Calculated properties

## monoclinic Na2CuBe3P3 in Cm
r2SCAN+rVV10 results
bulk modulus B0: 63 GPa

## delafossite silver ferrite in R-3m
r²SCAN results
cell volume per atom: 12.4 A^3/atom
expt.: volume = 12.39 Å³/atom (diffraction)

## tetragonal MgGeP2 (magnesium germanium phosphide) in I-42d
r2SCANh results
cell volume per atom: 21.9 A^3/atom

## monoclinic BaSnS2 in P21/c
r2SCAN+rVV10 results
formation enthalpy: -1.49 eV/atom

## KHSO4 in P212121
r2SCAN+rVV10 results
cell volume per atom: 13.0 A^3/atom
expt.: KHSO4 (Pbca): volume = 13.95 Å³/atom (diffraction)

## monoclinic MnF3 (manganese(III) fluoride) in C2/c
r2SCAN+U results
theoretical density: 3.67 g/cm³
decomposition energy (negative if stable): -92 meV per atom
expt.: density = 3.701 g/cm³ (monoclinic, VF3 type, powder, 291 K, X-ray diffraction)

## Ca3Al2As4 in C2/c
diffusion Monte Carlo on cohesion (with LDA's fixed nodes, against r2SCAN) results
change in cohesive energy on going from DFT to diffusion QMC: -0.18 eV/atom

## monoclinic RbMoI6 in P21/m
r2SCAN+rVV10 results
theoretical density: 4.61 g/cm³
decomposition energy (negative if stable): 52 meV per atom
cohesive energy: 2.53 eV/atom